| crystal | space group | case | theory | remark | result | experimental value |
|---|---|---|---|---|---|---|
| NaLiZnTe2 | P3m1, #156 | - | DFT-LDA | - | calculated E_g^dir 0.708 eV | - |
| In2Al3As3P2 | Imm2 | at 4 GPa | HSE06 hybrid DFT | - | calculated E_g^dir 1.908 eV | - |
| 1T-SnSe2 | P-3m1, #164 | uniaxial [0001] strain of +2%, laterally clamped | HSE06+D3(BJ) | - | calculated E_g^dir 1.869 eV | unstrained SnSe2 (P-3m1): smallest direct gap 1.62 eV (optical measurement) |
| PbZn3Se4 | R3m, #160 | - | HISS+SOC | - | calculated E_g^dir 1.912 eV; hole effective mass m_h* harmonically averaged over directions 0.466 mₑ | - |
| Al3As2Sb | I-4m2, #119 | pressurized to 4 GPa | HSE06 hybrid DFT | - | calculated E_g^dir 1.963 eV | - |
| YNbO4 | C2/m, #12 | - | HSE06 hybrid DFT | - | calculated E_g^dir 5.437 eV | YNbO4 (C2/c): optical gap 4.3 eV (luminescence excitation spectrum) |
| Al5P4As | I-4, #82 | pressurized to 0.5 GPa | r2SCAN meta-GGA | - | calculated E_g^dir 2.282 eV | - |
| AcZn2PN4 | I-42m | +1.5% biaxial strain in the (100) plane | HSE06 hybrid DFT | - | calculated E_g^dir 2.993 eV | - |
| LiTaOsSi | F-43m, #216 | - | HSE06 hybrid DFT | - | calculated E_g^dir 2.363 eV | - |
| Mg2CdZnSe2S2 | C2 | - | HSE06 hybrid DFT | - | calculated E_g^dir 2.990 eV | - |
| Mg3ZnO4 | Pm-3m | at 20 GPa | HSE06 hybrid DFT | - | calculated E_g^dir 6.242 eV | - |
| PbHfO3 | P21/m, #11 | - | HSE06 hybrid DFT | - | calculated E_g^dir 3.861 eV | PbHfO3 (perovskite, Pbam): band gap 3.4 eV (optical measurement) |
| Ca4AsSbO | I4mm | +0.8% biaxial strain in the (100) plane | evGW@r2SCAN | - | calculated E_g^dir 2.884 eV | - |
| Ca2CdAsSb | Cmc21, #36 | using the Ca2MgAsSb cell parameters | HISS+SOC | - | calculated E_g^dir 1.450 eV | - |
| Hg2Zn2S3Te | P3m1, #156 | - | r2SCANh | doubtful: the run may have ended in a false, metastable or unconverged electronic or spin state | calculated E_g^dir 0.302 eV | - |
| CsPbBr3 | I4/mcm, #140 | - | HSE06 hybrid DFT | - | calculated E_g^dir 2.516 eV | - |